Computed values

Compound, Space group, Case, Theory, Remark, Result, measured
Fe4Ni, Fmmm, -, PET-OMat-S (machine-learned potential), -, V/N 11.4 Å³/atom, -
Ag2CO3, C2/m, -, PW91, doubtful, mh* (harmonic average over directions) 1.368 m0, -
Y2Sc2GaN5 (yttrium scandium gallium nitride), R3m, -, DFT (PBEsol), -, V/N 12.1 Å³/atom, -
CaFeF4 (calcium iron fluoride), I4/mcm, "under biaxial strain of +2.4% in the (001) plane, other dimensions fixed", DFT (PBEsol), -, magnetic moment 0.67 Bohr magnetons per atom, -
CdI2-type MgI2, -, -, optB88-vdW, -, V/N 35.2 Å³/atom, "volume 34.18 Å³/atom (150 K, diffraction)"
Al2S3 (aluminum sulfide), R3, -, DFT (PBEsol), -, "lowest zone-center optical phonon frequency (negative if imaginary) 78.55 cm⁻¹; relative permittivity εr (electronic contribution, averaged over directions) 5.334; long-wavelength refractive index n∞ averaged over polarisation directions 2.309; Δn (ne − no) 0.045", -
MoSi3C4, P3m1, under +3% shear between [11-20] and [1-100], MACE-MPA-0 (machine-learned potential), -, strain energy 3.800 meV per atom; shear stress 3.682 GPa, -
Ge2STe, Cm, -3% biaxial strain in the (100) plane, MACE-MPA-0 (machine-learned potential), -, "strain energy 9.044 meV per atom; average in-plane normal stress (+ tensile, − compressive) -1.822 GPa", -
Sr3HfTi2O9 (strontium hafnium titanium oxide), P4/mmm, -, MACE-MPA-0 (machine-learned potential), -, lowest zone-center optical phonon frequency (negative if imaginary) -194.3 cm⁻¹, -
NiCdTi2O6 (nickel cadmium titanium oxide), R3, -, WC, doubtful, electron band mass 4.65 m0, -
CuGaSSe, P3m1, "ε_[0001] = -0.75%, uniaxial", DFT (PBEsol), -, strain averaged over the two transverse directions 0.236 %, -
TlO4Cl, F-43m, -, DFT (PBE), -, V/N 19.8 Å³/atom, volume 18.36 Å³/atom (diffraction)
w-AlN, -, (11-20) plane strained biaxially by -4.5%, PBEsol0, -, calculated electronic band gap 6.28 eV, unstrained AlN (P63mc): band gap 6.1 eV (direct)
ordered Se1.5S5.5As, P-1, "ε_[001] = +1.6%, uniaxial", PBE+D3(BJ), doubtful, electron band mass 0.58 m0, -
Dion–Jacobson layered perovskite CsLaNb2O7, -, "ε_[001] = +0.75%, uniaxial", DFT (PBEsol), -, lattice constant a 3.874 Å; lattice parameter c 11.33 Å; D_calc 5.564 g/cm^3; mean nearest-neighbour (NN) spacing 2.101 Å; shortest bond length from La to its first coordination sphere 2.669 Å; longest La bond length in the first coordination shell 2.739 Å, "unstrained CsLaNb2O7 (P4/mmm): a = 3.908, c = 11.16 Å (296 K, diffraction)"
AsGa2AlSb4, P-4m2, -, PET-OMAD-S (machine-learned potential), without LO-TO splitting, maximum zone-center phonon frequency (no LO-TO splitting) 322 cm⁻¹, -
ZrCl4 (zirconium chloride), P2/c, under +2.4% shear between [001] and [010], DFT-LDA, -, strain energy 0.561 meV per atom; shear stress 0.292 GPa, -
La2IrAuSi2 (lanthanum iridium gold silicide), Imm2, -, optB88-vdW, -, DOS near EF (about ±0.2 eV) 0.651 states/eV per atom, -
ScGa3O6, Cm, +1% biaxial strain in the (001) plane, DFT (PBEsol), doubtful, mh* (harmonic average over directions) 1.041 m0, -
GaAlO3 (gallium aluminum oxide), R3c, at 2.5 gigapascals, HSE06@PBE, -, calculated direct band gap 5.907 eV, "GaAlO3 (alloy, R-3c): band gap 6.45 eV (film, XPS energy-loss onset)"
CoPtSi2, P21, -, MACE-MPA-0 (machine-learned potential), -, lowest zone-center optical phonon frequency (negative if imaginary) 80.11 cm⁻¹, -
MgZnSSe, P3m1, -, DFT (r2SCAN), -, lowest zone-center optical phonon frequency (negative if imaginary) 72.23 cm⁻¹, -
C15 ZrZn2, Fd-3m, -, DFT (PBE), -, DOS near EF (about ±0.2 eV) 1.270 states/eV per atom, -
MgZnO2, Cm, -, DFT (PBEsol), -, lattice constant a 11.76 Å; b lattice parameter 3.269 Å; lattice parameter c 7.621 Å; D_calc 4.261 g/cm^3; mean nearest-neighbour (NN) spacing 1.969 Å; lattice angle β of the conventional cell 103.9 deg, -
ordered Mg0.25Cd0.25Zn0.5S, P3m1, -, MACE-MPA-0 (machine-learned potential), -, lowest zone-center optical phonon frequency (negative if imaginary) 42.99 cm⁻¹, -
2H-SiC, P6_3mc, -, HSEsol, -, calculated electronic band gap 3.12 eV, band gap 3.2 eV (2H)
Co3Sn3Si (cobalt tin silicide), Cm, -, DFT-LDA, -, DOS near EF (about ±0.2 eV) 0.590 states/eV per atom, -
intermetallic NiFe, R-3m, "ε_[11-20] = -2%, uniaxial", DFT (PBE), -, magnetic moment 1.52 Bohr magnetons per atom, "unstrained Fe0.5Ni0.5 (alloy, Fm-3m): saturation moment per atom 1.65 μB (magnetisation)"
Cs2Cu2TiSe4 (cesium copper titanium selenide), P4_2/mcm, at 2 gigapascals, CHGNet 0.3.0 (machine-learned potential), -, V/N 26.3 Å³/atom, "Cs2Cu2TiSe4 (P42/mcm) at ambient pressure: volume 27.08 Å³/atom (153 K, diffraction)"
CdCuCo4O8 (cadmium copper cobalt oxide), F-43m, -, CHGNet 0.3.0 (machine-learned potential), -, V/N 10.2 Å³/atom, -
ordered W0.5Mo0.5O3, Imma, (001) plane strained biaxially by -1.5%, DFT (PBEsol), -, V/N 13.8 Å³/atom, -
bcc Ca, -, -, PET-MAD-S 1.6 (machine-learned potential), -, K0 19 GPa, "Ca (fcc, Fm-3m): bulk modulus 17 GPa"